Calculated properties

1. CaMg2ZnN (P4/mmm): PBEsol K_0 64 GPa
2. CoCuAl5 (R3m), (11-20) surface, 4.2 Å film: r2SCAN electronic DOS in a window of about ±0.2 eV centered on the Fermi energy 0.413 states/eV per atom, largest atomic spin magnetic moment 1.652 μ_B
3. ordered Ba₀.₅Sr₀.₅, thin film exposing the (001) face, approximately 10 Å thick, with Eu on the outermost Sr sites: PBEsol+SOC net magnetization 1.8 Bohr magnetons per atom
4. Ta2Co6B (Fm-3m), N substituting for B, 1 in 4: AM05 electronic DOS in a window of about ±0.4 eV centered on the Fermi energy 0.594 states/eV per atom, total magnetization of the cell 0.019 μ_B, largest atomic spin magnetic moment 0.001 μ_B
5. inverse perovskite InLa₃O: PBEsol electronic DOS in a window of about ±0.4 eV centered on the Fermi energy 0.694 states/eV per atom
6. Ga₅InAl₂As₇Sb (#6): r2SCAN mixing enthalpy with respect to Pm In₃Ga₅As₇Sb and Pm Al₃Ga₅As₇Sb 6.082 meV/atom
7. wolframite-type magnesium tungstate, Ge substituting for W (GeW), 1 out of 8: r2SCAN total magnetization of the cell 2 μ_B, largest atomic spin magnetic moment 0.764 μ_B
8. Al₂Ga₃P₂Sb₃ (#8): N12-SX theoretical electronic band gap 1.3 eV
9. Pb₂SnO₄ (#1): M06-HF theoretical electronic band gap 8.9 eV
10. BiCuCa (010) (#62), slab thickness = 9.2 Å: HISS theoretical minimum vertical band gap 0.431 eV
11. chromium antimony triselenide (#62): LDA theoretical largest spacing between adjacent energy levels near the Fermi level 0.425 eV, theoretical HOMO-LUMO gap 0.425 eV; vs experiment: band gap 0.7 eV (polycrystal, resistivity against temperature)
12. Ta4BiS7 (C2/m), close pair: r2SCAN (remark: doubtful: it includes the strain energy of another functional's geometry) defect pairing energy (negative when pairing is favourable) -0.089 eV
13. Ni₂RhRu (100) (#119), slab thickness = 5.4 Å: HSE12s electron work function 4.9 eV
14. W₃Ta₃C₂N₄ (#156), P substituting for N (PN) (site 3 of 4), 1 out of 16: PBEsol electronic DOS in a window of about ±0.4 eV centered on the Fermi energy 0.181 states/eV per atom
15. TiAl3-type InPd₃ (#139), Pb substituting for Pd (PbPd) (site 2 of 2), 1 out of 24: HSE06 electronic DOS in a window of about ±0.4 eV centered on the Fermi energy 0.290 states/eV per atom
16. Cr₂Ba₃S₆ (#167): HSE06 (remark: not the ground state) theoretical largest spacing between adjacent energy levels near the Fermi level 1.997 eV, theoretical HOMO-LUMO gap 1.997 eV, largest atomic spin magnetic moment 3.073 μ_B
17. AgCo₄Se₈ (#119), neutral Se self-interstitial (Seᵢ), vs. pure elements, 26 atoms/cell: AM05 (remark: doubtful: it includes the strain energy of another functional's geometry) formation energy 0.4 eV
18. ZnCoIr₂, thin film exposing the (100) face, approximately 9 Å thick, with Mn on the outermost Co sites: PBEsol (remark: doubtful) theoretical electronic band gap 0.0 eV
19. Mn₂MgP₂O₈F₂ (#1), neutral Mn monovacancy (VMn) (site 2 of 2), 30-atom host supercell: r2SCAN (remark: doubtful: the cell isn't fully relaxed) total magnetization of the cell 9 μ_B, largest atomic spin magnetic moment 2.662 μ_B
20. Rh₄YLa₂Sb₃ (#115), neutral Rh self-interstitial (Rhᵢ), 30-atom host supercell: PBEsol electronic DOS in a window of about ±0.4 eV centered on the Fermi energy 0.668 states/eV per atom
21. NaAg2Cl3 (I4/mmm), (100) surface, 7.8 Å film: r2SCAN+rVV10 IP 5.6 eV
22. ZnTiZr₄ (#123): HSE06 electronic DOS in a window of about ±0.2 eV centered on the Fermi energy 0.943 states/eV per atom
23. Ni₂Cr (001) (#139), slab thickness = 21.3 Å: PBEsol electronic DOS in a window of about ±0.2 eV centered on the Fermi energy 1.185 states/eV per atom
24. PbTe3 (P4/nmm), (100) surface, 8.9 Å film: r2SCAN+rVV10 (remark: doubtful) electronic DOS in a window of about ±0.2 eV centered on the Fermi energy 0.374 states/eV per atom
25. B2 ruthenium aluminide, Mo substituting for Ru (MoRu), 1 out of 16: r2SCAN energy of substitution 1.2 eV
26. AlNiCoNb (110) (#216), slab thickness = 4.2 Å: r2SCAN electronic DOS in a window of about ±0.2 eV centered on the Fermi energy 0.506 states/eV per atom, spin polarization P close to the Fermi level -40.56 %, largest atomic spin magnetic moment 1.211 μ_B
27. delafossite silver indium oxide (#166), Ga substituting for In (GaIn), 1 out of 7: HSE06 theoretical largest spacing between adjacent energy levels near the Fermi level 1.661 eV, theoretical HOMO-LUMO gap 1.661 eV; vs experiment: undoped AgInO2 (R-3m): band gap 2.0 eV
28. barium ruthenate (#186), Fe substituting for Ru (FeRu), 16.7% Fe-doped: PBEsol (remark: doubtful: the cells may be in different spin or electronic states, so their differences needn't come from the stated change) electronic DOS in a window of about ±0.4 eV centered on the Fermi energy 0.507 states/eV per atom
29. Mo₃WS₄Se₄ (#25): LDA theoretical largest spacing between adjacent energy levels near the Fermi level 0.770 eV, theoretical HOMO-LUMO gap 0.770 eV
30. AlTaN₂ (11-20) (#156), slab thickness = 7.8 Å: r2SCAN electron work function 3.4 eV
31. Co₄Fe₅ (110) (#139), slab thickness = 17.8 Å: r2SCAN theoretical electronic band gap 0.0 eV
32. Pt₃Ni₂Ru (#38): r2SCAN atomic volume 14 A^3/atom